Relaxed structures from a DFT study of Pt on W's site in WO3 (P21/c)

They can include metastable forms and reference structures, such as a clean host or a free molecule. Learned potentials proposed many of the starting structures, and made any amorphous part.

A periodic cell (O120PtW39, charge -2), relaxed in r2SCAN:
160
Lattice="5.0934 -10.3897 7.7434 -10.3788 -5.1948 -7.7494 5.4774 -10.3897 -7.7316" pbc="T T T"
Pt -3.618 -14.29 -13.642
O -1.034 -16.56 -11.57
O -3.687 -14.564 -11.638
O -6.304 -11.366 -11.548
O 0.002 -18.393 -9.888
O -2.601 -17.971 -9.939
W -3.744 -14.191 -9.902
W 1.533 -14.185 -9.938
O -5.275 -13.205 -9.866
O -0.007 -13.205 -9.901
O -2.609 -12.779 -9.869
W -1.057 -21.973 -9.397
O -2.228 -20.557 -9.433
W -1.066 -16.787 -9.41
O -4.803 -15.802 -9.436
O 0.466 -15.804 -9.436
O -2.213 -15.372 -9.439
W -6.357 -11.587 -9.403
W -1.062 -11.581 -9.396
O -4.817 -10.602 -9.425
O -7.505 -10.179 -9.426
O -2.211 -10.179 -9.44
O 1.524 -19.143 -7.775
O 1.501 -13.963 -7.793
O -3.777 -8.755 -7.797
O -1.155 -22.352 -7.686
O -1.14 -17.158 -7.694
O -3.778 -14.007 -7.701
O -6.418 -11.995 -7.693
O -1.149 -11.974 -7.685
O 4.126 -12.028 -7.691
O -6.402 -6.841 -7.699
W 1.46 -19.55 -6.063
O 5.196 -15.376 -6.057
W 1.504 -14.282 -6.061
O -5.375 -10.168 -6.067
O 5.174 -10.213 -6.071
O -0.083 -10.137 -6.051
W 1.451 -9.15 -6.072
W -3.894 -9.088 -6.071
O -7.958 -5.465 -6.068
O -5.336 -4.993 -6.058
O 2.611 -20.963 -6.033
O -0.072 -20.547 -6.04
O 2.596 -15.767 -6.028
O -0.063 -15.356 -6.005
W -3.84 -14.353 -5.958
O 2.577 -10.571 -6.029
O -2.682 -10.517 -5.999
O -2.676 -15.745 -5.938
O 3.039 -23.562 -5.591
O 0.335 -23.13 -5.589
O -2.3 -18.326 -5.567
O 0.387 -17.961 -5.567
O 2.94 -13.156 -5.58
O 0.321 -12.751 -5.591
W 4.194 -11.665 -5.555
O 2.952 -7.955 -5.556
O -4.921 -7.573 -5.59
O 0.369 -7.55 -5.564
W -6.566 -6.528 -5.568
W -1.161 -22.137 -5.532
O 2.977 -18.369 -5.537
W -1.111 -16.909 -5.515
W 4.109 -16.938 -5.523
O -2.342 -13.121 -5.503
O 5.637 -12.809 -5.543
O -4.939 -12.742 -5.532
W -6.457 -11.74 -5.53
W -1.2 -11.708 -5.52
O -7.59 -8.052 -5.541
O -2.312 -7.94 -5.543
W -1.155 -6.546 -5.524
O 1.409 -19.797 -3.91
O 1.404 -14.578 -3.896
O 6.671 -14.622 -3.9
O -3.9 -9.392 -3.903
O 1.399 -9.38 -3.916
O -3.887 -4.208 -3.918
O 4.069 -21.765 -3.803
O -1.159 -16.573 -3.79
O 4.077 -16.548 -3.808
O -3.883 -14.532 -3.782
O 4.091 -11.366 -3.815
O -6.521 -11.313 -3.825
O -1.184 -11.318 -3.802
O -1.197 -6.143 -3.808
W 1.348 -19.383 -2.199
W 6.64 -19.372 -2.185
O -0.183 -18.409 -2.179
O 5.095 -18.394 -2.158
O -2.787 -17.969 -2.179
O 2.498 -17.974 -2.178
O 7.771 -17.958 -2.17
W 1.345 -14.183 -2.187
W 6.642 -14.196 -2.195
O -5.506 -13.154 -2.16
O -0.181 -13.187 -2.159
O 5.099 -13.204 -2.151
O 2.503 -12.778 -2.158
W -3.931 -8.981 -2.199
W 1.345 -8.996 -2.202
O -0.181 -7.993 -2.168
O -2.79 -7.571 -2.198
O 2.504 -7.587 -2.168
W 1.352 -3.784 -2.194
O -0.195 -2.818 -2.173
O -2.806 -2.397 -2.193
O -2.764 -12.719 -2.143
W -3.94 -14.13 -2.002
O 5.562 -20.986 -1.67
O 8.152 -20.574 -1.681
W -1.243 -16.778 -1.66
W 4.028 -16.785 -1.65
O -5.033 -15.815 -1.682
O 0.301 -15.8 -1.662
O 5.559 -15.795 -1.666
O -2.367 -15.385 -1.688
O 2.883 -15.377 -1.683
W -1.26 -11.574 -1.663
W 4.033 -11.594 -1.664
O -5.01 -10.581 -1.673
O 0.301 -10.585 -1.691
O 2.893 -10.179 -1.708
O -2.389 -10.148 -1.682
W -1.254 -6.385 -1.663
O 0.276 -5.398 -1.668
O -2.412 -4.987 -1.692
O -3.959 -13.98 -0.102
O 6.608 -19.142 -0.045
O 1.319 -13.948 -0.04
O 6.614 -13.937 -0.037
O 1.321 -8.762 -0.037
O -1.336 -6.81 0.041
O 1.313 -3.556 -0.042
O 3.965 -17.186 0.06
O -1.275 -11.951 0.055
O 3.977 -11.961 0.057
O 2.438 -15.743 1.7
O 7.706 -15.74 1.722
O 5.042 -15.34 1.705
W 1.246 -14.36 1.672
W 6.566 -14.322 1.679
O 2.406 -10.564 1.709
O -0.269 -10.153 1.722
W 1.261 -9.145 1.679
O 2.382 -5.407 1.679
W 1.251 -3.971 1.667
O 5.003 -10.149 1.785
O 2.795 -13.169 2.186
O 0.211 -12.754 2.182
O 5.466 -12.743 2.19
W -1.335 -11.759 2.203
W 3.925 -11.758 2.226
O 2.775 -7.972 2.204
O 0.166 -7.561 2.167
O 6.507 -14.582 3.841
O 1.213 -9.39 3.836
O 3.853 -11.377 3.941
W 3.836 -11.589 6.08

A periodic cell (O120PtW39, atomic moments summing to 1.8 μB), relaxed in r2SCAN:
160
Lattice="5.0934 -10.3897 7.7434 -10.3788 -5.1948 -7.7494 5.4774 -10.3897 -7.7316" pbc="T T T"
Pt -3.622 -14.317 -13.635
O -3.688 -14.663 -11.681
O -1.045 -16.56 -11.568
O -6.335 -11.349 -11.555
O -2.586 -12.812 -9.962
O 0.012 -18.397 -9.903
O -2.581 -18.005 -9.927
W -3.741 -14.197 -9.939
W 1.547 -14.195 -9.943
O -5.26 -13.203 -9.948
O 0.017 -13.197 -9.908
W -1.054 -21.998 -9.386
O -2.22 -20.61 -9.423
W -1.06 -16.798 -9.407
O -4.819 -15.794 -9.431
O 0.459 -15.794 -9.437
O -2.23 -15.403 -9.444
W -6.359 -11.593 -9.411
W -1.054 -11.594 -9.405
O -4.831 -10.603 -9.43
O 0.465 -10.599 -9.398
O -7.516 -10.201 -9.419
O -2.23 -10.21 -9.446
O 1.515 -19.17 -7.777
O -3.771 -13.951 -7.839
O 1.519 -13.959 -7.79
O -3.79 -8.768 -7.797
O -1.118 -22.405 -7.675
O -1.117 -17.186 -7.695
O -6.41 -12.028 -7.71
O -1.155 -12.006 -7.701
O 4.154 -12.025 -7.693
O -6.416 -6.828 -7.707
W 1.454 -19.575 -6.067
O -2.664 -15.74 -6.07
W -3.837 -14.36 -6.121
W 1.483 -14.33 -6.071
O -5.376 -10.181 -6.058
O -0.092 -10.172 -6.055
O 5.155 -10.183 -6.068
W 1.443 -9.18 -6.074
W -3.874 -9.14 -6.078
O -8.008 -5.492 -6.083
O -5.355 -4.985 -6.062
O 2.607 -20.982 -6.028
O -0.071 -20.573 -6.042
O 2.622 -15.756 -6.034
O -0.047 -15.363 -6.035
O 5.215 -15.39 -6.044
O 2.595 -10.571 -6.035
O -2.689 -10.54 -6.028
O -2.31 -18.34 -5.566
O 0.371 -17.97 -5.558
O -2.341 -13.156 -5.567
O 2.966 -13.142 -5.566
O -4.918 -12.777 -5.593
O 0.341 -12.764 -5.577
O -4.941 -7.567 -5.589
O 0.354 -7.58 -5.559
W -6.52 -6.565 -5.552
O 3.046 -23.601 -5.505
O 0.348 -23.151 -5.497
W -1.181 -22.155 -5.523
O 2.968 -18.372 -5.546
W 4.12 -16.965 -5.52
W -1.136 -16.945 -5.533
O 5.657 -12.806 -5.537
W -6.448 -11.774 -5.535
W -1.182 -11.753 -5.531
W 4.181 -11.727 -5.53
O -7.583 -8.047 -5.54
O -2.334 -7.956 -5.546
O 2.941 -7.964 -5.539
W -1.165 -6.573 -5.523
O 1.4 -19.801 -3.911
O -3.893 -14.621 -3.946
O 1.41 -14.591 -3.909
O 6.687 -14.635 -3.896
O -3.901 -9.403 -3.916
O 1.386 -9.418 -3.911
O -3.883 -4.21 -3.921
O 4.104 -21.744 -3.811
O 4.077 -16.566 -3.809
O -1.216 -16.542 -3.82
O -6.479 -11.391 -3.82
O -1.224 -11.376 -3.813
O 4.101 -11.367 -3.807
O -1.208 -6.166 -3.811
W 1.351 -19.393 -2.202
W 6.636 -19.387 -2.192
O -0.184 -18.392 -2.183
O 5.107 -18.395 -2.163
O -2.78 -17.991 -2.19
O 2.506 -17.998 -2.179
O 7.803 -18.002 -2.175
W -3.927 -14.237 -2.246
W 1.355 -14.192 -2.201
W 6.638 -14.203 -2.194
O -0.18 -13.201 -2.171
O 5.111 -13.206 -2.167
O -2.786 -12.826 -2.166
O 2.511 -12.796 -2.181
W -3.933 -9.003 -2.208
W 1.348 -9.006 -2.204
O -0.177 -8.006 -2.167
O -2.776 -7.609 -2.187
O 2.508 -7.612 -2.187
W 1.35 -3.803 -2.202
O -0.174 -2.802 -2.178
O -2.77 -2.407 -2.198
O -5.446 -13.224 -2.135
O 8.155 -20.597 -1.678
W -1.249 -16.803 -1.666
O 0.261 -15.792 -1.681
O 5.553 -15.799 -1.662
O -2.433 -15.397 -1.667
O 2.864 -15.402 -1.688
W -1.258 -11.608 -1.659
W 4.032 -11.602 -1.661
O -5.014 -10.608 -1.683
O 0.261 -10.605 -1.675
O -2.424 -10.216 -1.698
O 2.867 -10.209 -1.693
W -1.254 -6.403 -1.66
O 0.267 -5.402 -1.677
O -2.421 -5.01 -1.693
W 4.03 -16.794 -1.649
O -5.006 -15.782 -1.641
O 6.604 -19.156 -0.04
O 1.322 -13.96 -0.047
O 6.609 -13.96 -0.041
O 3.97 -12.004 0.05
O 1.321 -8.774 -0.042
O -1.323 -6.816 0.047
O 1.321 -3.577 -0.038
O 3.96 -17.202 0.058
O -3.941 -13.892 0.076
O -1.326 -12.015 0.053
O 2.429 -15.752 1.7
O 7.71 -15.756 1.703
O 5.033 -15.366 1.699
W 1.245 -14.373 1.662
W 6.545 -14.352 1.671
O 2.418 -10.573 1.704
O -0.272 -10.18 1.687
O 5.027 -10.17 1.662
W 1.261 -9.169 1.669
O 2.408 -5.418 1.692
W 1.263 -3.993 1.669
O 2.796 -13.168 2.204
O 0.212 -12.757 2.172
O 5.474 -12.761 2.18
W -1.327 -11.768 2.209
W 3.934 -11.772 2.216
O 2.779 -7.992 2.197
O 0.172 -7.586 2.176
O 6.504 -14.602 3.834
O 1.203 -9.416 3.832
O 3.911 -11.344 3.925
W 3.834 -11.601 6.084

A periodic cell (O120PtW39, charge +2, atomic moments summing to 3.4 μB), relaxed in r2SCAN with forces of up to 0.13 eV/Å left:
160
Lattice="5.0934 -10.3897 7.7434 -10.3788 -5.1948 -7.7494 5.4774 -10.3897 -7.7316" pbc="T T T"
Pt -3.617 -14.242 -13.613
O -3.689 -14.687 -11.698
O -1.011 -16.527 -11.556
O -6.346 -11.319 -11.551
O -5.236 -13.184 -9.958
O -2.57 -12.832 -9.98
O 0.033 -18.382 -9.923
O -2.566 -18.009 -9.929
W -3.74 -14.197 -9.937
W 1.545 -14.198 -9.944
O 0.025 -13.184 -9.911
W -1.056 -21.989 -9.38
O -2.228 -20.615 -9.439
W -1.056 -16.801 -9.391
O -4.847 -15.782 -9.439
O 0.451 -15.775 -9.395
O -2.24 -15.419 -9.445
W -6.369 -11.581 -9.406
W -1.044 -11.595 -9.396
O -4.844 -10.587 -9.416
O 0.457 -10.584 -9.378
O -7.534 -10.206 -9.413
O -2.248 -10.232 -9.431
O 1.517 -19.162 -7.778
O -3.771 -13.961 -7.847
O 1.528 -13.953 -7.774
O -3.774 -8.756 -7.774
O -1.117 -22.399 -7.668
O -1.139 -17.216 -7.687
O -6.422 -12.017 -7.704
O -1.142 -12.038 -7.698
O 4.117 -12.031 -7.675
O -6.372 -6.822 -7.683
O 5.277 -10.198 -6.157
O -7.962 -5.388 -6.244
W 1.443 -19.562 -6.071
O -2.699 -15.77 -6.073
O -0.105 -15.386 -6.098
W -3.85 -14.378 -6.129
W 1.413 -14.413 -6.081
O -2.645 -10.577 -6.073
O 2.688 -10.521 -6.051
O -5.344 -10.184 -6.061
O -0.024 -10.223 -6.075
W -3.807 -9.203 -6.077
W 1.434 -9.143 -6.072
O 2.589 -20.981 -6.022
O -0.088 -20.553 -6.049
O 2.598 -15.782 -6.04
O 5.213 -15.363 -6.033
O 0.355 -17.964 -5.553
O -2.334 -13.182 -5.575
O -4.925 -12.784 -5.61
O 0.366 -12.801 -5.552
O 5.628 -12.731 -5.587
O -7.65 -7.871 -5.582
O 0.357 -7.587 -5.57
O 3.013 -23.564 -5.456
O 0.365 -23.104 -5.458
W -1.21 -22.113 -5.517
O -2.333 -18.378 -5.542
O 2.966 -18.374 -5.542
W -1.179 -16.988 -5.525
W 4.118 -16.972 -5.519
O 2.942 -13.2 -5.474
W -6.435 -11.761 -5.54
W -1.154 -11.808 -5.534
W 4.043 -11.806 -5.515
O -2.323 -7.977 -5.54
O 2.965 -7.962 -5.522
O -4.899 -7.588 -5.508
W -6.371 -6.575 -5.519
W -1.177 -6.572 -5.531
O -3.913 -14.627 -3.96
O 1.389 -19.799 -3.911
O 1.363 -14.641 -3.926
O 6.68 -14.569 -3.922
O -3.874 -9.432 -3.924
O 1.39 -9.427 -3.92
O -3.912 -4.218 -3.921
O 4.115 -21.711 -3.809
O 4.07 -16.563 -3.812
O -1.232 -16.542 -3.825
O -6.455 -11.398 -3.824
O -1.22 -11.386 -3.832
O 4.067 -11.345 -3.82
O -1.202 -6.17 -3.825
W -3.928 -14.239 -2.261
W 1.357 -19.395 -2.204
W 6.642 -19.379 -2.202
O -0.168 -18.374 -2.169
O 5.12 -18.384 -2.153
O -2.77 -17.999 -2.179
O 2.526 -18.015 -2.178
O 7.817 -18.006 -2.188
W 1.35 -14.207 -2.224
W 6.636 -14.188 -2.206
O -0.166 -13.192 -2.173
O 5.12 -13.185 -2.167
O -2.776 -12.841 -2.192
O 2.523 -12.821 -2.221
W -3.925 -9.006 -2.218
W 1.348 -9.005 -2.214
O -0.166 -7.995 -2.173
O -2.757 -7.622 -2.194
O 2.527 -7.627 -2.198
W 1.338 -3.797 -2.205
O -0.175 -2.786 -2.177
O -2.765 -2.413 -2.2
O -5.436 -13.224 -2.116
O 8.147 -20.596 -1.671
O 0.246 -15.777 -1.674
O 5.547 -15.784 -1.678
O 2.85 -15.412 -1.697
W -1.261 -11.613 -1.653
W 4.015 -11.604 -1.655
O -5.018 -10.596 -1.679
O 0.243 -10.594 -1.671
O -2.433 -10.229 -1.698
O 2.842 -10.222 -1.686
W -1.255 -6.404 -1.654
O 0.258 -5.391 -1.681
O -2.427 -5.018 -1.704
W -1.251 -16.809 -1.647
W 4.031 -16.79 -1.649
O -5.018 -15.781 -1.63
O -2.448 -15.406 -1.645
O 6.619 -19.133 -0.031
O 1.328 -13.962 -0.039
O 6.606 -13.967 -0.034
O 1.322 -8.766 -0.042
O 1.301 -3.568 -0.049
O 3.955 -17.193 0.062
O -3.899 -13.841 0.073
O -1.348 -12.026 0.058
O 3.944 -12.014 0.052
O -1.319 -6.807 0.055
O 5.004 -10.176 1.646
O 2.379 -15.774 1.718
O 7.679 -15.774 1.715
O 4.995 -15.368 1.685
O -0.322 -15.345 1.668
W 6.507 -14.354 1.672
W 1.253 -14.349 1.666
O 2.403 -10.567 1.709
O -0.287 -10.16 1.678
W 1.272 -9.144 1.667
O 2.446 -5.32 1.718
W 1.243 -3.958 1.662
O 2.763 -13.17 2.2
O 0.177 -12.756 2.169
O 5.449 -12.77 2.174
W 3.919 -11.762 2.214
W -1.314 -11.701 2.209
O 2.759 -7.956 2.183
O 0.171 -7.578 2.179
O 6.482 -14.604 3.831
O 1.192 -9.417 3.825
O 3.899 -11.344 3.918
W 3.825 -11.601 6.1

A periodic cell (O120PtW39, charge -1, atomic moments summing to 0.8 μB), relaxed in r2SCAN with forces of up to 0.15 eV/Å left:
160
Lattice="5.0934 -10.3897 7.7434 -10.3788 -5.1948 -7.7494 5.4774 -10.3897 -7.7316" pbc="T T T"
Pt -3.619 -14.31 -13.627
O -3.684 -14.654 -11.663
O -1.036 -16.567 -11.578
O -6.321 -11.351 -11.555
O 0.017 -18.4 -9.901
O -2.583 -17.996 -9.948
W -3.732 -14.2 -9.937
W 1.55 -14.194 -9.946
O -5.258 -13.201 -9.937
O 0.02 -13.198 -9.917
O -2.584 -12.802 -9.944
W -1.054 -21.994 -9.396
O -2.216 -20.594 -9.441
W -1.054 -16.798 -9.419
O -4.813 -15.796 -9.428
O 0.465 -15.796 -9.444
O -2.217 -15.396 -9.447
W -6.345 -11.595 -9.42
W -1.052 -11.593 -9.411
O -4.82 -10.599 -9.428
O -7.508 -10.198 -9.43
O -2.218 -10.199 -9.45
O 1.525 -19.163 -7.782
O -3.769 -13.96 -7.82
O 1.522 -13.952 -7.801
O -3.783 -8.758 -7.809
O -1.145 -22.388 -7.687
O -1.122 -17.182 -7.706
O -6.413 -12.027 -7.717
O -1.149 -11.994 -7.704
O 4.14 -12.041 -7.703
O -6.4 -6.854 -7.718
W 1.46 -19.568 -6.071
O 5.217 -15.398 -6.064
W -3.832 -14.352 -6.098
W 1.497 -14.305 -6.075
O -5.375 -10.187 -6.079
O -0.09 -10.156 -6.051
O 5.169 -10.227 -6.082
W 1.449 -9.167 -6.077
W -3.894 -9.11 -6.085
O -7.953 -5.483 -6.099
O -5.333 -4.998 -6.065
O 2.615 -20.974 -6.036
O -0.068 -20.564 -6.048
O 2.62 -15.756 -6.039
O -2.658 -15.735 -6.048
O -0.04 -15.358 -6.034
O 2.587 -10.572 -6.038
O -2.684 -10.523 -6.021
O -2.302 -18.329 -5.57
O 0.38 -17.965 -5.569
O -2.346 -13.141 -5.567
O 2.952 -13.143 -5.575
O -4.923 -12.775 -5.589
O 0.326 -12.756 -5.586
O -4.933 -7.583 -5.6
O 0.358 -7.569 -5.564
W -6.557 -6.545 -5.571
O 3.041 -23.578 -5.535
O 0.328 -23.153 -5.536
W -1.167 -22.15 -5.53
O 2.97 -18.369 -5.544
W 4.117 -16.955 -5.527
W -1.124 -16.931 -5.537
O 5.647 -12.824 -5.547
W -6.453 -11.767 -5.543
W -1.195 -11.729 -5.533
W 4.191 -11.698 -5.545
O -7.58 -8.064 -5.539
O 2.941 -7.959 -5.548
O -2.326 -7.949 -5.547
W -1.163 -6.565 -5.527
O 1.409 -19.808 -3.916
O -3.882 -14.601 -3.905
O 1.413 -14.586 -3.908
O 6.677 -14.64 -3.9
O -3.902 -9.41 -3.913
O 1.397 -9.409 -3.916
O -3.874 -4.217 -3.923
O 4.097 -21.747 -3.811
O 4.083 -16.554 -3.814
O -1.194 -16.543 -3.821
O -6.479 -11.378 -3.828
O -1.227 -11.368 -3.809
O 4.1 -11.375 -3.812
O -1.202 -6.154 -3.814
W 1.36 -19.39 -2.208
W 6.642 -19.388 -2.196
O -0.175 -18.396 -2.203
O 5.11 -18.394 -2.171
O -2.773 -17.99 -2.201
O 2.511 -17.99 -2.193
O 7.8 -17.993 -2.184
W -3.925 -14.223 -2.193
W 1.357 -14.19 -2.2
W 6.645 -14.203 -2.199
O -0.18 -13.199 -2.175
O 5.11 -13.206 -2.165
O 2.507 -12.79 -2.174
W -3.926 -9.003 -2.209
W 1.357 -9.001 -2.209
O -0.172 -8.002 -2.176
O -2.772 -7.606 -2.201
O 2.51 -7.603 -2.193
W 1.361 -3.803 -2.207
O -0.169 -2.806 -2.182
O -2.772 -2.404 -2.214
O -5.456 -13.214 -2.136
O -2.775 -12.816 -2.147
O 5.565 -20.988 -1.662
O 8.158 -20.592 -1.68
W -1.239 -16.803 -1.673
W 4.036 -16.792 -1.655
O -5.012 -15.794 -1.654
O 0.277 -15.795 -1.676
O 5.56 -15.798 -1.658
O -2.412 -15.405 -1.673
O 2.874 -15.395 -1.689
W -1.247 -11.602 -1.663
W 4.04 -11.601 -1.667
O -5.012 -10.606 -1.678
O 0.276 -10.602 -1.686
O -2.413 -10.208 -1.693
O 2.878 -10.2 -1.703
W -1.249 -6.402 -1.666
O 0.272 -5.4 -1.674
O -2.416 -5.007 -1.694
O 6.608 -19.149 -0.045
O 3.961 -17.206 0.05
O 1.32 -13.953 -0.049
O -3.971 -13.856 0.005
O 6.623 -13.948 -0.048
O 3.977 -11.994 0.046
O 1.323 -8.766 -0.047
O -1.327 -6.824 0.038
O 1.332 -3.57 -0.042
O -1.297 -11.999 0.051
O 2.443 -15.745 1.688
O 7.709 -15.745 1.706
O 5.039 -15.357 1.687
W 1.248 -14.369 1.661
W 6.554 -14.343 1.665
O 2.419 -10.572 1.694
O -0.263 -10.175 1.691
O 5.031 -10.165 1.684
W 1.263 -9.162 1.665
O 2.4 -5.428 1.685
W 1.262 -3.987 1.664
O 2.804 -13.168 2.195
O 0.216 -12.761 2.18
O 5.477 -12.753 2.18
W -1.327 -11.768 2.205
W 3.936 -11.766 2.212
O 2.783 -7.995 2.197
O 0.17 -7.584 2.172
O 6.505 -14.6 3.829
O 1.212 -9.416 3.829
O 3.9 -11.346 3.921
W 3.836 -11.605 6.077

A periodic cell (O120PtW39, charge +1, atomic moments summing to 2.6 μB), relaxed in r2SCAN with forces of up to 0.17 eV/Å left:
160
Lattice="5.0934 -10.3897 7.7434 -10.3788 -5.1948 -7.7494 5.4774 -10.3897 -7.7316" pbc="T T T"
Pt -3.645 -14.331 -13.653
O -3.723 -14.696 -11.689
O -1.028 -16.543 -11.574
O -6.323 -11.352 -11.559
W -3.74 -14.208 -9.951
O -2.582 -12.828 -9.973
O 0.023 -18.39 -9.913
O -2.574 -18.009 -9.928
W 1.555 -14.2 -9.945
O -5.257 -13.203 -9.941
O 0.026 -13.199 -9.914
W -1.05 -22 -9.389
O -2.226 -20.616 -9.436
W -1.053 -16.802 -9.4
O -4.826 -15.798 -9.417
O 0.458 -15.791 -9.419
O -2.233 -15.413 -9.448
W -6.35 -11.598 -9.408
W -1.051 -11.605 -9.406
O -4.831 -10.6 -9.421
O 0.459 -10.601 -9.402
O -7.516 -10.209 -9.429
O -2.235 -10.224 -9.439
O 1.523 -19.165 -7.779
O -3.767 -13.967 -7.835
O 1.527 -13.961 -7.78
O -3.771 -8.772 -7.782
O -1.119 -22.407 -7.678
O -1.13 -17.203 -7.692
O -6.416 -12.022 -7.703
O -1.141 -12.029 -7.703
O 4.138 -12.023 -7.68
O -6.417 -6.817 -7.69
O 5.15 -10.132 -6.186
O -0.071 -20.573 -6.052
W 1.45 -19.573 -6.072
O -2.675 -15.766 -6.069
O -0.071 -15.379 -6.065
W -3.843 -14.378 -6.121
W 1.442 -14.381 -6.075
O -5.359 -10.184 -6.06
O -0.066 -10.198 -6.064
W -3.837 -9.19 -6.077
W 1.437 -9.177 -6.072
O -8.035 -5.451 -6.113
O 2.604 -20.986 -6.031
O 2.616 -15.77 -6.037
O 5.212 -15.361 -6.037
O -2.669 -10.577 -6.048
O 2.625 -10.57 -6.028
O 0.365 -17.974 -5.563
O -2.323 -13.184 -5.569
O -4.914 -12.787 -5.597
O 0.371 -12.783 -5.567
O 5.678 -12.733 -5.582
O -7.588 -7.987 -5.554
O -4.911 -7.575 -5.553
O 0.369 -7.587 -5.563
O 3.021 -23.614 -5.509
O 0.378 -23.145 -5.502
W -1.185 -22.151 -5.526
O -2.318 -18.369 -5.548
O 2.972 -18.373 -5.544
W -1.162 -16.978 -5.529
W 4.124 -16.972 -5.521
O 2.983 -13.178 -5.516
W -6.445 -11.787 -5.539
W -1.165 -11.793 -5.534
W 4.115 -11.779 -5.521
O -2.318 -7.98 -5.546
O 2.974 -7.982 -5.539
W -6.434 -6.586 -5.546
W -1.166 -6.585 -5.528
O 1.396 -19.8 -3.911
O -3.896 -14.63 -3.946
O 1.4 -14.614 -3.916
O 6.679 -14.596 -3.91
O -3.886 -9.416 -3.922
O 1.392 -9.42 -3.912
O -3.885 -4.22 -3.922
O 4.089 -21.751 -3.816
O -1.217 -16.553 -3.823
O 4.079 -16.566 -3.813
O -6.473 -11.397 -3.826
O -1.218 -11.393 -3.824
O 4.108 -11.35 -3.816
O -1.204 -6.174 -3.821
W 1.359 -19.396 -2.203
W 6.642 -19.39 -2.198
O -0.175 -18.388 -2.161
O 5.116 -18.392 -2.161
O -2.77 -17.998 -2.195
O 2.516 -18.008 -2.182
O 7.808 -18.009 -2.179
W -3.924 -14.234 -2.246
W 1.361 -14.2 -2.21
W 6.644 -14.2 -2.199
O -0.169 -13.202 -2.172
O 5.117 -13.2 -2.156
O -2.778 -12.833 -2.177
O 2.519 -12.808 -2.196
W -3.924 -9.006 -2.213
W 1.354 -9.008 -2.205
O -0.169 -8.004 -2.167
O -2.766 -7.618 -2.191
O 2.515 -7.62 -2.186
W 1.356 -3.805 -2.203
O -0.166 -2.796 -2.166
O -2.763 -2.416 -2.195
O -5.446 -13.22 -2.146
O 8.152 -20.603 -1.68
W -1.248 -16.805 -1.659
O 0.257 -15.789 -1.675
O 5.551 -15.794 -1.669
O -2.437 -15.406 -1.672
O 2.86 -15.411 -1.687
W -1.252 -11.613 -1.658
O -5.018 -10.602 -1.683
O 0.259 -10.607 -1.673
O -2.425 -10.224 -1.703
O 2.861 -10.218 -1.686
W -1.248 -6.408 -1.656
O 0.264 -5.398 -1.676
O -2.421 -5.02 -1.695
W 4.036 -16.798 -1.65
O -5.012 -15.781 -1.631
W 4.033 -11.607 -1.649
O 6.612 -19.161 -0.036
O 1.331 -13.962 -0.043
O 6.617 -13.97 -0.034
O -3.978 -13.829 0.046
O 1.319 -8.781 -0.039
O 1.331 -3.577 -0.044
O 3.963 -17.209 0.057
O -1.33 -12.026 0.051
O 3.958 -12.017 0.057
O -1.318 -6.813 0.051
O 2.413 -15.77 1.703
O 7.699 -15.777 1.712
O -0.286 -15.363 1.67
O 5.018 -15.377 1.685
W 1.249 -14.372 1.662
W 6.529 -14.369 1.673
O 2.418 -10.575 1.71
O -0.274 -10.19 1.686
O 5.021 -10.184 1.657
W 1.252 -9.179 1.669
O 2.42 -5.383 1.705
W 1.261 -3.981 1.665
O 2.78 -13.173 2.206
O 0.189 -12.77 2.171
O 5.463 -12.778 2.176
W -1.344 -11.773 2.205
W 3.929 -11.778 2.219
O 2.775 -7.985 2.191
O 0.177 -7.583 2.173
O 6.488 -14.607 3.832
O 1.201 -9.415 3.826
O 3.911 -11.356 3.927
W 3.841 -11.602 6.093

A periodic cell (O48PtW15, charge +4, net moment 4 μB), relaxed in HSE06 with forces of up to 0.15 eV/Å left:
64
Lattice="0 -10.3897 0 10.5708 0 0.0118 5.0934 -5.1948 7.7434" pbc="T T T"
O 4.051 -1.649 0.018
O 3.907 -6.746 0.071
O 9.261 -1.411 0.107
O 0.641 -8.216 0.229
O 10.217 -7.465 0.238
O 2.201 -10.346 1.367
O 7.825 -5.47 1.45
W 6.636 -4.15 1.589
O 4.976 -10.212 1.661
W 6.519 -9.177 1.681
O 5.114 -5.067 1.681
O 10.349 -5.124 1.739
W 1.233 -3.999 1.678
O 7.661 -10.591 1.831
O 2.506 -5.269 1.853
W 4.079 -1.503 1.877
O 10.123 -10.007 1.978
Pt 11.745 -9.029 2.092
O 8.1 -7.944 2.083
O 5.451 -7.625 2.096
O 2.716 -2.631 2.057
O 10.68 -2.412 2.061
O 2.745 -7.912 2.231
W 3.941 -6.587 2.245
O 8.021 -2.873 2.163
O 5.453 -2.496 2.197
W 9.127 -1.479 2.214
W 9.217 -6.577 2.353
O 10.712 -7.557 2.714
O 3.698 -11.181 3.682
O 6.63 -4.359 3.706
O 6.436 -9.302 3.84
O 11.79 -4.026 3.845
O 9.189 -11.489 3.909
O 11.933 -9.566 3.925
O 4.005 -6.24 3.949
O 8.908 -6.065 3.98
O 4.993 -13.121 5.232
W 6.421 -3.815 5.334
W 3.811 -11.483 5.416
O 10.307 -7.895 5.487
O 7.644 -12.942 5.605
W 6.486 -9.011 5.553
W 11.73 -8.944 5.634
O 7.692 -7.678 5.618
O 12.986 -7.686 5.646
W 11.794 -3.779 5.566
O 10.317 -13.115 5.687
O 13.07 -12.875 5.736
O 5.004 -7.925 5.735
O 10.535 -5.324 5.946
O 13.163 -5.122 5.948
O 5.262 -10.611 5.957
O 7.85 -10.324 5.955
W 9.063 -6.313 6.005
W 9.137 -11.61 6.117
O 10.54 -10.492 6.084
O 13.206 -10.326 6.071
W 14.467 -6.381 6.119
O 5.31 -5.214 6.094
O 7.842 -5.049 6.176
O 11.724 -14.103 7.717
O 6.428 -8.934 7.714
O 11.683 -8.783 7.672
